Compound; Space group; System; Theory; Computed band gap [eV]; experiment
Zn3GaAlO6; R3m; under uniaxial strain of +3% in the [0001] direction, other dimensions fixed; PBEsol; 1.1; -
MoSSe; P-6m2; +1% biaxial strain parallel to (0001); LDA; 0.5; MoSSe (P3m1): band gap = 1.96 eV (film, 1 layer, 13 K, scanning tunnelling spectroscopy)
GaAl2N3; P6_3mc; -; PBEsol; 3.1; GaAl2N3 (alloy, P63mc): band gap = 4.87 eV (film, optical transmittance and reflectance)
Al4HfZrC5; R3m; +2.4% biaxial strain in the (0001) plane, other dimensions held; rSCAN; 0.0; -
Y6InGaC2; Fm-3m; on the lattice of Y6AlGaC2; PBEsol; 0.0; -
ScYN2; C2/m; -; PBE; 0.0; -
Ge3Si3N8; P-6; +2% biaxial strain parallel to (0001); HSE06@PBE; 4.0; -
In6As5Sb; Pm; -; r²SCAN; 0.0; -